Calculated properties

crystal; symmetry; case; theory; remark; result; experimental value
Mg4ZnO5; I4/mmm, No. 139; -; PBE; -; calculated smallest direct gap 3.399 eV; -
CrFeB8; C2/m, No. 12; -; PBE; -; energy of formation -0.23 eV/atom; -
ZrTiSi2O8; P3, No. 143; -; r2SCAN; -; "lattice constant a 5.291 Å; lattice constant c 9.586 Å; density 2.309 g/cm³; mean distance to the nearest neighbour 1.706 Å"; -
VAsH; Immm, No. 71; keeping the VAsF lattice; PBEsol; -; "mean distance to the nearest neighbour 2.146 Å; mean distance from the H site to its 3 nearest neighbours 2.010 Å"; -
CuAl2-type Ta2Ni; I4/mcm, No. 140; -; PBEsol; -; density of states within about 0.2 eV of the Fermi level 0.983 states/eV per atom; -
CaTiCo10; P6/mmm, No. 191; -4.5% biaxial strain in (0001), no Poisson relaxation; PBE; doubtful; "density of states within about 0.4 eV of the Fermi level 1.349 states/eV per atom; spin polarisation near the Fermi level -58.80 %; largest spin moment on one atom 1.483 μB; energy relative to the unstrained cell 63.70 meV/atom; mean in-plane stress, positive in tension -19.33 GPa"; -
sodium metaniobate; R3m, No. 160; -; PBEsol; -; volume 12.3 Å³/atom; NaNbO3 (Pbcm): volume 11.89 Å³/atom (diffraction)
AgInO; P4/mmm; at 2.5 GPa; LDA; doubtful; density of states within about 0.2 eV of the Fermi level 0.154 states/eV per atom; -
Cu4SnSiO8; P2/m; -3% biaxial strain in the (001) plane; PBE; -; "longest distance from Sn to its first shell of neighbours 2.227 Å; strain normal to the (001) plane 2.506 %"; -
SnSi2; Fm-3m, No. 225; -; PBE; -; energy of formation 0.74 eV/atom; -
Ru4GeSi3; R3, No. 146; -; PBEsol; -; energy of formation -0.58 eV/atom; -
PtCu; Cmmm, No. 65; -; LDA; -; "density of states within about 0.2 eV of the Fermi level 0.427 states/eV per atom; mean Fermi velocity 7.563 10⁵ m/s"; -
Zr3SiO8; P4/mmm, No. 123; -; PBE; doubtful: it includes the strain energy of another functional's geometry; energy of formation -2.81 eV/atom; -
MoNi; R-3m, No. 166; -; r2SCAN; -; "density of states within about 0.2 eV of the Fermi level 1.144 states/eV per atom; mean Fermi velocity 4.452 10⁵ m/s"; -
TaNbSe5; Pmm2, No. 25; -; MACE-MPA-0 (machine-learned potential); -; lowest optical phonon at the zone centre (negative if imaginary) -60.31 cm⁻¹; -
Pd3CoSe2Te2; P3m1, No. 156; (0001) biaxial strain, ε = +2.4%; PBE; -; calculated band gap 0.00 eV; -